Computed values

| crystal | symmetry | case | experiment | functional | remark | result |
|---|---|---|---|---|---|---|
| Hf$_3$S$_4$Se$_2$ | P31m | neutral S$_\text{Se}$ defect, cell size N$_{atoms}$ = 27 | - | r²SCAN+D3(BJ) | - | mean outward shift of the defect site's first shell of neighbours -0.019 Å; largest shift of a host atom 0.020 Å |
| sillimanite (Al$_2$SiO$_5$) | Pnma | As$_\text{O}$ defect (next to 1 Si), 1 out of 20 | - | optB88-vdW | - | net spin moment of the cell 1 μB; largest spin moment on one atom 0.584 μB |
| SrGa$_4$O$_7$ | Pmn2$_1$ | neutral V$_\text{Ga}$ defect (site 1 of 2), 48-atom host supercell, chemical potentials taken from the elemental phases | - | r²SCAN | - | defect formation energy 8.80 eV |
| Sc5BiSe4 | Immm | (010) surface, 8.3 Å film | - | BEEF-vdW | - | density of states within about 0.2 eV of the Fermi level 0.586 states/eV per atom |
| Ti$_2$Pd$_3$Te$_8$Se$_2$ | P3m1 | neutral Te$_\text{Pd}$ defect (site 3 of 3), 45-atom host supercell, chemical potentials taken from the elemental phases | - | r²SCAN+rVV10+SOC | doubtful: it includes the strain energy of another functional's geometry | defect formation energy 1.63 eV |
| HfSSe | C2/m | 2D sheet, 5L | - | mTASK | - | mean electron mass 0.41 electron masses |
| Fe(0001) | R-3m | 3.9 Å slab | Fe (δ, Im-3m): mean surface energy = 1.91 J/m² (at melting point, in argon, zero creep) | PBEsol | - | surface energy 3.11 J/m² |
| α-SnS | Pnma | - | band gap = 1.15 eV (orthorhombic layered, 80 K, optical absorption) | HSE06 | - | calculated widest gap near the Fermi level 1.335 eV; calculated gap between filled and empty levels 1.335 eV |
| GdFe2B2 | I4/mmm | (100) surface, 3.6 Å film | - | PBEsol | - | density of states within about 0.2 eV of the Fermi level 0.688 states/eV per atom; spin polarisation near the Fermi level -31.20 %; largest spin moment on one atom 6.802 μB |
| IrSn2 | Fm-3m | Zr substituting for Ir, 1 in 8 | - | PBEsol | - | density of states within about 0.4 eV of the Fermi level 0.455 states/eV per atom |
| PdAuSb$_2$(10-10) | P-3m1 | 3.7 Å slab | - | HSE06 | - | calculated band gap 0.00 eV |
| MgPtIn(1 1 0) | F-43m | 11.1 Å slab | - | PET-OMat-S (machine-learned potential) | - | surface energy 0.78 J/m² |
| YCuIn | P-62m | - | - | r²SCAN+D3(BJ)-ATM | doubtful | density of states within about 0.2 eV of the Fermi level 0.408 states/eV per atom |
| CaSb2F12 | C2 | sheet, 1 layer | - | r²SCAN+D4 | - | cleavage energy 0.18 J/m² |
| Co$_2$PtNi$_3$(0 1 0) | Amm2 | 5.1 Å slab | - | HSE06 | doubtful: the run may have ended in a false, metastable or unconverged electronic or spin state | net moment 1.20 μB per atom |
| Ti$_3$Ir$_4$In | P4/mmm | - | - | BLYP | - | density of states within about 0.4 eV of the Fermi level 0.700 states/eV per atom |
| In5Ga3Se5S3 | P3m1 | neutral In vacancy (site 4 of 5), 48-atom cell | - | HSE06+D3(BJ) | doubtful | net spin moment of the cell 0.500 μB; largest spin moment on one atom 0.053 μB |
| BaSrZrTaO6 | F-43m | - | - | HSE06 | - | calculated band gap 0.00 eV |
| ScHfRhZn | F-43m | - | - | optB86b-vdW | - | density of states within about 0.4 eV of the Fermi level 0.709 states/eV per atom |
| BaMn$_2$Ge$_2$ | I4/mmm | - | - | r²SCAN | - | net moment 1.23 μB per atom |
| Zr$_2$Se$_3$Te | Cm | 2D sheet, 2L | - | HSE03 | doubtful: this k-mesh is coarse for a metal | electron affinity 5.07 eV |
| BaAuGe | P6$_3$/mmc | Rb$_\text{Ba}$ defect, 5.56% Rb substitution | - | PBEsol | - | density of states within about 0.4 eV of the Fermi level 0.721 states/eV per atom |
| ZnSiO$_3$ | R3m | - | - | vdW-DF2 | - | shear modulus (Hill average) 51.36 GPa; Young's modulus (Hill average) 139.8 GPa; elastic constant C11 213.7 GPa; elastic constant C12 162.5 GPa |
| CdHg$_2$Zn$_2$Te$_5$ | P1 | Al$_\text{Zn}$ defect (site 2 of 2), 1 out of 6 | - | r²SCAN+D3(BJ)-ATM | doubtful: the k-mesh, or the interpolation on it, may be too coarse | substitution energy 0.87 eV |
| ThSi2-type YSi2 | I41/amd | - | - | PBEsol | - | density of states within about 0.4 eV of the Fermi level 0.417 states/eV per atom |
| Ta2WSn | Ama2 | - | - | r²SCAN | - | density 15.45 g/cm³; mean distance to the nearest neighbour 2.684 Å; lattice constant a 5.234 Å; lattice constant b 7.392 Å; lattice constant c 7.385 Å; mean distance from W to its 14 nearest neighbours 3.038 Å |
| CdZn$_2$STe$_2$(11-20) | P3m1 | 8.5 Å slab | - | HSE06 | - | calculated smallest direct gap 2.494 eV |
| W$_2$SeTe$_3$ | Pmc2$_1$ | - | - | rVV10 | - | lowest optical phonon at the zone centre (negative if imaginary) 20.24 cm⁻¹ |
| V8Rh | I4/mmm | neutral V vacancy (next to 2 Rh and 6 V), 27-atom cell, Rh-rich | - | MACE-MPA-0 (machine-learned potential) | - | defect formation energy 2.34 eV |
| Fe$_2$Zr$_3$Si$_4$(0 1 0) | C2/m | 7.8 Å slab | - | HISS | - | calculated band gap 0.00 eV |
| Sn$_4$TeS$_7$ | - | neutral V$_\text{Sn}$ defect (next to 6 S) in a sheet, cell size N$_{atoms}$ = 36 | - | HSE06 | doubtful | ionization potential 6.71 eV |
| In$_3$SbS$_6$ | P2$_1$/m | Pb$_\text{Sb}$ defect, 1 out of 4 | - | r²SCAN | - | lattice constant a 10.89 Å; lattice constant b 3.863 Å; lattice constant c 12.60 Å; mean distance from the doped site to its 7 nearest neighbours 2.978 Å; change in volume per atom -0.011 % |